Simulation summary

compound; symmetry; theory; V/N [A^3/atom]; measured
Li5Ga2Al3O10; C2/m; r²SCAN; 8.3; -
KOsO3; #148; r²SCAN; 14.8; -
LaGaSi; I41md; GGA-PBE; 22.6; -
Ba2PbPtO6; #225; GGA-PBE; 15.2; -
TiNbS2; #11; r²SCAN; 15.8; -
Pt3Au2Ga6Al4; #71; r²SCAN; 17.8; -
InAlF4; P3221; GGA-PBE; 24.6; -
Lu2CuTiO6; #26; r²SCAN+U; 12.1; -
Pd2AgGa; #71; r²SCAN; 15.2; -
ScCuSi; P-6m2; r²SCAN; 15.6; -
Rb3CdAsBr2; #160; r²SCAN; 36.8; -
Co2(PO4)(P2O7); #38; r²SCAN+U; 12.0; -
SrNi3P3; #223; r²SCAN; 16.8; -
hexagonal holmium(III) oxide; -; r²SCAN; 13.2; Ho2O3 (Ia-3): volume = 14.80 Å³/atom (diffraction)
LiCoO2; Pmmn; r²SCAN; 8.0; LiCoO2 (R-3m): volume = 8.04 Å³/atom (298 K, diffraction)
LaAgTiO4; #129; HSE; 13.3; volume = 13.31 Å³/atom (diffraction)